First-principles data

Calculations on La₉GaSe₁₁ in C2 with r2SCAN+rVV10 yield an average volume per atom of 26.7 Å³/atom. With HSEsol, we obtain for GdGa₁₅As₁₆ in I4̄3m an average volume per atom of 23.0 Å³/atom. With DFT (r2SCAN), we obtain for MoCoGeAs in P2₁/m an average volume per atom of 14.7 Å³/atom. With r2SCAN+rVV10, we obtain for Ba₂PdHO₂ in Immm an average volume per atom of 16.9 Å³/atom. Measurements on Nb2O5 (C2/c) find a volume of 11.91 Å³/atom (diffraction). With DFT (r2SCAN), we obtain for Nb₂O₅ in C2/c an average volume per atom of 14.0 Å³/atom. Calculations on La₃AsTe₃ in P2₁3 with r2SCAN+rVV10 yield an average volume per atom of 30.8 Å³/atom. Calculations on GaSiAsO₆ in P312 with DFT (r2SCAN) yield an average volume per atom of 8.9 Å³/atom. In experiments on CrN (Fm-3m), the volume is 8.92 Å³/atom (diffraction). Calculations on rock-salt CrN with r2SCAN+rVV10 yield an average volume per atom of 8.8 Å³/atom. With DFT (r2SCAN), we obtain for LaY₂Ge₂Te in Pmmn an average volume per atom of 26.7 Å³/atom. When SrAgAs (P63/mmc) is measured, the volume is 24.55 Å³/atom (diffraction). With DFT (r2SCAN), we obtain for SrAgAs in P6₃/mmc an average volume per atom of 24.9 Å³/atom. With DFT (r2SCAN), we obtain for Tm₂ZrNi₂ in C2/m an average volume per atom of 20.2 Å³/atom. With r2SCAN+rVV10, we obtain for Li3AlSb2 in Cmce an average volume per atom of 22.4 Å³/atom. With r2SCAN+rVV10, we obtain for RaCO₃ in Pbcm an average volume per atom of 16.3 Å³/atom. With r2SCAN+rVV10, we obtain for AlZr₂Se₂ in I4/mmm an average volume per atom of 20.2 Å³/atom. With DFT (r2SCAN), we obtain for YHf2ZrN5 in Cmcm an average volume per atom of 12.7 Å³/atom. Calculations on Ca₄Rh₃Cu₃Ga₂ in R3̄m with DFT (r2SCAN) yield an average volume per atom of 17.8 Å³/atom. Experiment gives AlWO4 (C2/m) a volume of 9.78 Å³/atom (diffraction). With hybrid DFT (HSE06), we obtain for AlWO4 in C2/m an average volume per atom of 9.8 Å³/atom. Calculations on HfSnO₄ in P2₁2₁2 with r2SCAN+rVV10 yield an average volume per atom of 11.9 Å³/atom. With hybrid DFT (HSE06), we obtain for BeGa₂SiN₄ in Pc an average volume per atom of 9.7 Å³/atom. Calculations on MgCd₃GeS₆ in Cc with hybrid DFT (HSE06) yield an average volume per atom of 23.4 Å³/atom. Calculations on HfCu6Zn2Ga4 in Immm with DFT (r2SCAN) yield an average volume per atom of 13.6 Å³/atom. With DFT (r2SCAN), we obtain for SnGe₄O₉ in C2 an average volume per atom of 12.8 Å³/atom. Calculations on LuSc₃Sb₄ in Pm3̄m with DFT (r2SCAN) yield an average volume per atom of 26.2 Å³/atom. With DFT (r2SCAN), we obtain for CuMgZnAlSe₄ in I4̄ an average volume per atom of 23.0 Å³/atom.